{"formula": "CGeSi10", "sg": "#8", "xc": "PET-OMat-S (machine-learned potential)", "arithmetic mean of the Voigt and Reuss shear moduli [GPa]": 56.94, "VRH-averaged elastic modulus E [GPa]": 141.3, "Poisson's ratio (Voigt–Reuss–Hill average)": 0.240, "empirically predicted hardness HV [GPa]": 8.598, "polycrystalline longitudinal sound velocity [km/s]": 7.862, "transverse elastic wave velocity in the polycrystal [km/s]": 4.596}
{"formula": "chalcopyrite AgInSe2", "sg": "I-42d", "xc": "PBE", "arithmetic mean of the Voigt and Reuss shear moduli [GPa]": 13.97, "VRH-averaged elastic modulus E [GPa]": 37.96, "elastic stiffness coefficient c11 [GPa]": 55.95, "elastic stiffness coefficient c12 [GPa]": 39.13, "elastic stiffness coefficient c13 [GPa]": 39.27, "elastic stiffness coefficient c33 [GPa]": 54.91}
{"formula": "NbP", "sg": "I41md", "xc": "SevenNet-l3i5 (machine-learned potential)", "arithmetic mean of the Voigt and Reuss shear moduli [GPa]": 100.5, "VRH-averaged elastic modulus E [GPa]": 257.0, "elastic stiffness coefficient c11 [GPa]": 325.9, "elastic stiffness coefficient c12 [GPa]": 173.2, "elastic stiffness coefficient c13 [GPa]": 128.8, "elastic stiffness coefficient c33 [GPa]": 253.0, "measured": "C11 350 GPa (tetragonal non-centrosymmetric, single crystal, 77 K, ultrasound pulse-echo), C33 270 GPa (tetragonal non-centrosymmetric, single crystal, 77 K, ultrasound pulse-echo)"}
{"formula": "alpha-CsPbCl3", "xc": "PBE+D3", "arithmetic mean of the Voigt and Reuss shear moduli [GPa]": 12.19, "VRH-averaged elastic modulus E [GPa]": 31.76, "elastic stiffness coefficient c11 [GPa]": 59.89, "elastic stiffness coefficient c12 [GPa]": 10.42, "elastic stiffness coefficient c44 [GPa]": 7.26, "measured": "shear modulus 5.67 GPa (cubic perovskite, 323 K, Hill average of single-crystal constants, pulse ultrasonic elastic constants), C44 5.04 GPa (by ultrasound)"}